First-principles data

HSE06 hybrid DFT predicts that a neutral selenium vacancy (next to 2 Mg and 2 Mn) in Mg<sub>2</sub>MnSe<sub>3</sub> [Cm] (simulation box of 30 atoms) (remark: not the ground state) has a calculated largest energy gap near the Fermi level of 2.402 eV, a calculated HOMO-LUMO gap of 2.402 eV, a net μ<sub>spin</sub> per cell of 25 μ_B and a maximum local spin moment of 4.551 μ_B.

rSCAN predicts that ordered inverse spinel dimagnesium titanate has a calculated largest energy gap near the Fermi level of 3.876 eV and a calculated HOMO-LUMO gap of 3.876 eV.

HSE06 hybrid DFT predicts that a silicon atom occupying a tin lattice site in CdSnO<sub>3</sub> (cadmium metastannate) [Pnma] (1/8 substitution) has a calculated largest energy gap near the Fermi level of 2.558 eV and a calculated HOMO-LUMO gap of 2.558 eV. In experiments on undoped CdSnO3 (Pnma), the optical gap is 3.0 eV (at an unstated temperature).

r2SCAN meta-GGA gives K<sub>2</sub>PtBr<sub>4</sub> (potassium tetrabromoplatinate) [P4/mmm] a calculated largest energy gap near the Fermi level of 1.743 eV and a calculated HOMO-LUMO gap of 1.743 eV.

HSE06 hybrid DFT gives Cs<sub>2</sub>SrMgBi<sub>2</sub> [P-4m2] a calculated largest energy gap near the Fermi level of 1.060 eV and a calculated HOMO-LUMO gap of 1.060 eV.

ωB97X predicts that Cu2CdGeTe4 [I-42m] (remark: doubtful) has a calculated largest energy gap near the Fermi level of 4.564 eV.

HSE06 hybrid DFT gives SnGe<sub>2</sub>Si<sub>4</sub> [R3m] a calculated largest energy gap near the Fermi level of 0.657 eV and a calculated HOMO-LUMO gap of 0.657 eV.

DD-r²SCANH gives a neutral interstitial oxygen atom in Sc<sub>2</sub>C<sub>3</sub>N<sub>6</sub> [C2/m] (simulation box of 33 atoms) a calculated largest energy gap near the Fermi level of 3.675 eV and a calculated HOMO-LUMO gap of 3.675 eV.